At the r²SCAN level, neutral antisite Y on the Zr sublattice (Y_{Zr}) in YZrMo4 [F-43m, no. 216] (24-atom supercell, referenced to the pure elements) shows a defect formation enthalpy ΔHf of 0.83 eV.
According to PET-OMAD-S (machine-learned potential), a neutral Ar interstitial defect (Ar_{i}) in PtCuPS2 [Cmc21, no. 36] (30-atom supercell, referenced to the pure elements) has a defect formation enthalpy ΔHf of 4.90 eV.
According to rev-vdW-DF2, PdGeS2Te [C2/m, no. 12] has an atomic volume of 24.1 Å³/atom.
According to SCAN+rVV10, substitutional Pb on the Al site (Pb_{Al}) in ordered Ga1.5Al0.5NP [Amm2, no. 38] (on 1 of 4 sublattice sites) has a net spin magnetic moment per cell of 0.926 Bohr magnetons and a largest local magnetic moment (spin contribution) of 0.173 Bohr magnetons.
According to PET-OMAD-S (machine-learned potential), substitutional Mo on the Ta site (Mo_{Ta}) in Ta2RhC [R-3m, no. 166] (on 1 of 14 sublattice sites) has an energy of substitution of 0.89 eV.
At the HSE06+D3(BJ) level, a two-dimensional crystal of ZrTeHI [R3m, no. 160] (2-layer) shows a theoretical smallest direct gap of 1.301 eV and a hole effective mass (harmonic mean over directions) of 0.612 mₑ.
According to r2SCAN+SOC, the (11-20) surface of Ti4SiC2Sb [P-6m2] (6.2 Å film) has a work function φ of 3.53 eV.
At the PBEsol level, neutral antisite Co on the Al sublattice (Co_{Al}) in Hf3RhCoCuAl3 [P-6, no. 174] (27-atom supercell, referenced to the pure elements) shows a defect formation enthalpy ΔHf of 1.24 eV.
At the PBEsol level, substitutional Mo on the Ti site (Mo_{Ti}) in TiTa5 [P21/m, no. 11] (on 1 of 4 sublattice sites) shows an energy of substitution of -0.50 eV.
According to PBEsol, In5As3PSb [P1] has a formation energy from the elements of -0.17 eV/atom.
At the PBEsol level, the (110) surface of AgCu7 [P4/mmm] (3.7 Å film) shows a near-Fermi-level density of states (DOS, window half-width ≈ 0.2 eV) of 0.324 states/eV per atom.
At the HISS level, the (010) face of ordered Ga0.4Al0.6As0.8Sb0.2 [Imm2, no. 44] (4.1 Å thick film) shows an electron affinity χ of 3.50 eV.
According to r²SCAN, Cu5Al2Ga [Fmmm] has a near-Fermi-level density of states (DOS, window half-width ≈ 0.4 eV) of 0.197 states/eV per atom.
According to mBJ, substitutional In on the Zn site (In_{Zn}) (site 1 of 2) in zinc germanate (Zn2GeO4) [R-3, no. 148] (on 1 of 12 sublattice sites) has a theoretical largest energy gap near the Fermi level of 3.728 eV and a theoretical energy gap between occupied and unoccupied states of 0.000 eV. Experiment gives undoped Zn2GeO4 (R-3) a band gap of 4.4 eV (powder, diffuse reflectance).
At the HISS level, a neutral Mg vacancy in Mg3Pd2Ag3 [P-62m] (24-atom cell) shows a near-Fermi-level density of states (DOS, window half-width ≈ 0.4 eV) of 0.259 states/eV per atom.
At the r²SCAN level, the (100) face of Cu8P [I4/mmm, no. 139] (11.3 Å thick film) shows an average nearest-neighbour interatomic distance of 2.432 angstrom, a z_max − z_min of the slab's atomic positions of 9.955 angstrom and a closest atom–atom distance of 2.282 angstrom.